Computed values

## Na<sub>2</sub>K<sub>3</sub>I<sub>5</sub> (Immm), point defect S<sub>I</sub> (next to 4 K and 2 Na), substituted fraction x = 1/15
PBEsol results
net μ<sub>spin</sub> per cell: 1 μ_B

## AuRbTe(11-20) slab (P6<sub>3</sub>/mmc), film thickness 9.4 Å
WC results
ionisation energy: 4.23 eV

## RbKAuP (Amm2), neutral K interstitial, 32-atom cell, from the pure elements
MACE-MPA-0 (machine-learned potential) results
remark: doubtful: it relaxed to a cell whose proportions differ from the given one's by over 8%
formation energy: 1.02 eV

## InCu<sub>8</sub>(100) slab (I4/mmm), film thickness 7.8 Å
HISS results
remark: doubtful
D(E) averaged from about 0.2 eV below to about 0.2 eV above E<sub>F</sub>: 0.218 states/eV per atom

## CuRhScSi<sub>2</sub>(100) slab (I-4m2), film thickness 5.7 Å
SOGGA results
work function Φ: 4.38 eV

## Zn<sub>2</sub>CdS<sub>3</sub> (Imm2), neutral point defect Zn<sub>Cd</sub>, supercell of 30 atoms
DD-PBE0 results
theoretical largest spacing between adjacent energy levels near the Fermi level: 2.969 eV
theoretical energy gap between occupied and unoccupied states: 2.969 eV

## MgLa3Ag4 (P4/mmm)
r2SCAN+D3(BJ)+SOC results
D(E) averaged from about 0.4 eV below to about 0.4 eV above E<sub>F</sub>: 0.843 states/eV per atom

## CeTeCl, (001)-cut slab, ca. 8 Å thick, outermost tellurium exchanged for selenium
r²SCAN results
magnetic moment: 0.33 μ_B/atom

## corundum-type V<sub>2</sub>O<sub>3</sub>, point defect Sb<sub>V</sub>, substituted fraction x = 1/16
PBEsol results
remark: doubtful
ΔE<sub>sub</sub>: 5.36 eV

## Ga5As3Sb2 (Cm), neutral Ga vacancy (next to 4 As), 30-atom cell, from the pure elements
LDA results
remark: doubtful: it includes the strain energy of another functional's geometry
formation energy: 3.08 eV

## TiAl (R-3m), (10-11) surface, 10.0 Å film
HISS results
work function Φ: 4.29 eV

## PbRb<sub>2</sub>Te<sub>2</sub> (Ibam), neutral point defect V<sub>Rb</sub>, relative to the pure elements, supercell of 30 atoms
HSE06 results
remark: doubtful: it includes the strain energy of another functional's geometry
formation energy: 2.20 eV

## RhSrKH<sub>6</sub> (F-43m)
PBEsol results
wavenumber of the lowest-lying optical phonon at the Brillouin zone centre (negative if imaginary): 119.8 1/cm

## MnAg<sub>2</sub>SbSe<sub>4</sub> (Pmn2<sub>1</sub>), neutral point defect V<sub>Ag</sub>, supercell of 32 atoms
HSE06 results
net μ<sub>spin</sub> per cell: 17.25 μ_B
largest atomic spin magnetic moment: 4.460 μ_B

## Li2NiO2, (0001) film, about 10 Å thick, with Na for the outermost Li
PBEsol results
D(E) averaged from about 0.2 eV below to about 0.2 eV above E<sub>F</sub>: 0.475 states/eV per atom
spin polarization near the Fermi level: 60.49 %
largest atomic spin magnetic moment: 1.360 μ_B

## Cu<sub>2</sub>SiS<sub>3</sub>, (010)-cut slab, thickness: approx. 11 Å, indexing: ordered cell, substitution: Se for outermost S
HSE06 results
electron affinity χ: 3.97 eV

## Cu<sub>4</sub>MnSc<sub>5</sub> (P4/mmm)
HISS results
magnetic moment: 0.40 μ_B/atom

## InSc<sub>2</sub>Y<sub>3</sub>N<sub>6</sub> (C2/m)
HSE06 results
theoretical band-gap energy: 1.67 eV

## Ti<sub>3</sub>Sb(101) slab (I4/mcm), film thickness 9.3 Å
r²SCAN results
work function Φ: 3.65 eV

## Sn<sub>4</sub>AuCo(11-20) slab (R-3m), film thickness 13.4 Å
r²SCAN results
D(E) averaged from about 0.2 eV below to about 0.2 eV above E<sub>F</sub>: 0.436 states/eV per atom

## BiScS<sub>2</sub>(010) slab (C2/c), film thickness 3.6 Å
r2SCAN+SOC results
electron affinity χ: 4.72 eV

## Sn<sub>2</sub>Hg<sub>3</sub>Cs<sub>2</sub>S<sub>8</sub> (P-1), point defect Al<sub>Hg</sub> (3-fold site), substituted fraction x = 1/6
PBEsol results
cell length a: 6.777 Å
b: 7.880 Å
cell length c: 9.194 Å
average distance from the impurity site to the 3 nearest atoms: 2.263 Å
volumetric strain based on volume per atom: -0.759 %

## Hg<sub>2</sub>Cd<sub>2</sub>SeTe<sub>3</sub> (Pmm2)
vdW-DF3-opt2 results
theoretical energy gap between occupied and unoccupied states: 0.042 eV

## Mo<sub>2</sub>NbTi (Fm-3m), neutral point defect V<sub>Nb</sub>, supercell of 32 atoms
PBEsol results
D(E) averaged from about 0.4 eV below to about 0.4 eV above E<sub>F</sub>: 1.049 states/eV per atom

## MoRuNi, (010) film, about 8 Å thick (on the ordered crystal's own axes), with Ir for the outermost Ni
LDA results
D(E) averaged from about 0.2 eV below to about 0.2 eV above E<sub>F</sub>: 1.095 states/eV per atom

## ScSe<sub>2</sub>(001) slab (C2/m), film thickness 5.2 Å
HSE06 results
electron affinity χ: 3.82 eV

## V<sub>2</sub>Ni<sub>2</sub>BaO<sub>8</sub> (R-3)
HSE06 results
cell length a: 5.006 Å
cell length c: 23.01 Å
measured: a = 5.029, c = 22.345 Å (diffraction)

## Ni<sub>3</sub>Ti<sub>2</sub>Si<sub>4</sub> (P2<sub>1</sub>/c), point defect Zr<sub>Ti</sub>, substituted fraction x = 1/8
r²SCAN results
D(E) averaged from about 0.4 eV below to about 0.4 eV above E<sub>F</sub>: 0.431 states/eV per atom

## GaIn<sub>2</sub>As<sub>3</sub> (R3), point defect Sn<sub>In</sub> (site 2 of 2), substituted fraction x = 1/8
r²SCAN results
ΔE<sub>sub</sub>: 1.21 eV

## ZnCa<sub>3</sub> (Cmcm), neutral point defect Zn<sub>i</sub>, supercell of 24 atoms
r²SCAN results
D(E) averaged from about 0.4 eV below to about 0.4 eV above E<sub>F</sub>: 0.917 states/eV per atom

## GaAl3P2Sb2 (Cm), (010) surface, 4.1 Å film
PBEsol results
ionisation energy: 5.42 eV

## CrPdNa<sub>2</sub>F<sub>7</sub> (Imma)
PBEsol results
theoretical density: 3.879 g cm⁻³
avg. NN distance r<sub>NN</sub>: 2.031 Å
cell length a: 7.256 Å
b: 10.42 Å
cell length c: 7.640 Å
average nearest-neighbor distance around Pd (CN = 6): 2.148 Å